Calculations on BrIn (Cmcm, orthorhombic) with PET-OMAD-S (machine-learned potential) yield an average volume per atom of 30.4 Å^3/atom. In experiments on it, the volume is 32.67 Å³/atom (diffraction).
Calculations on HgInGaTe4 (Ama2) with optB88-vdW yield a computed band gap E_g of 0.00 eV.
With PBEsol+D3(BJ), we obtain for BiGaIn2P2 (P3m1, trigonal) (-1.5% biaxial strain in the (0001) plane) a computed band gap E_g of 0.00 eV.
With LDA, we obtain for CaZn3O4 (C2/m) an electron effective mass m* of 0.24 m0.
Calculations on CdMg4S5 (R3m, rhombohedral) with MACE-MPA-0 (machine-learned potential) yield a frequency of the lowest Γ-point optical mode (negative values denote imaginary frequencies) of 37.17 cm^-1.
Calculations on Fe2CoNi (P4/mmm) (+1% biaxial strain in the (100) plane, other dimensions held) with MEAM (force field) yield an elastic strain energy of 2.814 meV/atom and an average in-plane stress (σ_xx + σ_yy)/2 (tensile > 0) of 3.805 GPa.
Calculations on AuPt (Pm-3m, cubic) with PBE+rVV10L yield an average volume per atom of 16.6 Å^3/atom.
With PBE, we obtain for CdZnSe2 (Pmn21) an average volume per atom of 26.6 Å^3/atom.
With SevenNet-l3i5 (machine-learned potential), we obtain for O8Pb6Si (P6_3mc, hexagonal) (remark: without LO-TO splitting) an ω_max(Γ) of 810 cm^-1.
Calculations on La2Au4GaSb (R-3m) (-2.4% biaxial strain in the (10-10) plane) with PBEsol yield an elastic strain energy of 3.329 meV/atom and an average in-plane stress (σ_xx + σ_yy)/2 (tensile > 0) of -0.973 GPa.
Calculations on BaMn2As2 (I4/mmm) (at 20 GPa) with SCAN yield a N(E) within ~0.2 eV of E_F of 0.477 states/eV per atom, a spin polarization around the Fermi energy of -7.39 % and a largest local magnetic moment (spin contribution) of 2.192 μB. In the lab, BaMn2As2 (tetragonal ThCr2Si2-type, I4/mmm) at ambient pressure shows an ordered moment of 3.88 μB (for Mn, 10 K, neutron powder diffraction).
With PBE, we obtain for CSi (Imm2, orthorhombic) a computed minimum direct band gap of 1.128 eV. Measurements on CSi (cubic, F-43m) find a smallest direct gap of 6.0 eV (300 K).